Simulation summary

Q: What does MACE-MPA-0 (machine-learned potential) give for Ga₃Ge₂ in R-3m, #166 (remark: doubtful: it relaxed to a cell whose proportions differ from the given one's by over 8%)?
A: The lowest optical phonon at the zone centre (negative if imaginary) is 66.34 cm⁻¹.

Q: What does PET-OMAD-S (machine-learned potential) give for Cu6Pd2BiSb in P-6m2?
A: The lowest optical phonon at the zone centre (negative if imaginary) is -62.09 cm⁻¹.

Q: What does PBEsol give for BaPtP₆ in C2/m, #12?
A: The lowest optical phonon at the zone centre (negative if imaginary) is 50.17 cm⁻¹.

Task: estimate the SevenNet-l3i5 (machine-learned potential) result for Y₂ScAlO₆ in R-3, #148.
Answer: lowest optical phonon at the zone centre (negative if imaginary) 105.1 cm⁻¹

Q: What does PET-MAD-S 1.6 (machine-learned potential) give for CaAu4P2 in R-3m?
A: The lowest optical phonon at the zone centre (negative if imaginary) is -53.70 cm⁻¹.

Task: estimate the WC result for Sr2AuP in R3m.
Answer: lowest optical phonon at the zone centre (negative if imaginary) 65.02 cm⁻¹

Task: estimate the PET-MAD-S 1.6 (machine-learned potential) result for AgCuIn in P-6m2.
Answer: lowest optical phonon at the zone centre (negative if imaginary) -46.64 cm⁻¹

Q: What does PBEsol give for Ba2MgCd4Al3 in P-4m2?
A: The lowest optical phonon at the zone centre (negative if imaginary) is 55.37 cm⁻¹.

Task: estimate the PET-MAD-S 1.6+D3(BJ) (machine-learned potential) result for CsLaCdS₃ in Cmcm, #63.
Answer: lowest optical phonon at the zone centre (negative if imaginary) 37.40 cm⁻¹

Q: What does PBEsol give for ordered In₀.₅Al₀.₅P in P-4m2, #115 (under uniaxial strain of +3% in the [001] direction, other dimensions fixed)?
A: The lowest optical phonon at the zone centre (negative if imaginary) is 99.87 cm⁻¹, the mean electronic relative permittivity is 9.751 and the long-wavelength refractive index (mean over directions) is 3.123.
Measurements on In0.5Al0.5P (alloy, F-43m) find a refractive index of 2.9251 (film, at 1735.21 nm, spectroscopic ellipsometry at 1.735 µm).

Task: estimate the rev-vdW-DF2 result for Sc₂CF₂ in R-3m, #166.
Answer: lowest optical phonon at the zone centre (negative if imaginary) 171.3 cm⁻¹

Task: estimate the PBEsol result for K₂CaTa₂O₇ in I4/mmm, #139.
Answer: lowest optical phonon at the zone centre (negative if imaginary) -97.59 cm⁻¹, mean electronic relative permittivity 4.175, long-wavelength refractive index (mean over directions) 2.043 and birefringence (extraordinary less ordinary index) -0.129

Task: estimate the PBEsol result for CrFe3 in Pmmn.
Answer: lowest optical phonon at the zone centre (negative if imaginary) 164.9 cm⁻¹

Task: estimate the MACE-MPA-0 (machine-learned potential) result for YNi₇Al₄ in Pm, #6.
Answer: lowest optical phonon at the zone centre (negative if imaginary) 72.80 cm⁻¹

Q: What does PET-OMat-S (machine-learned potential) give for Co5Al4Ge in P4/mmm?
A: The lowest optical phonon at the zone centre (negative if imaginary) is 86.97 cm⁻¹.

Task: estimate the PBEsol result for NaAuTeSe₂ in C2/c, #15.
Answer: lowest optical phonon at the zone centre (negative if imaginary) 29.60 cm⁻¹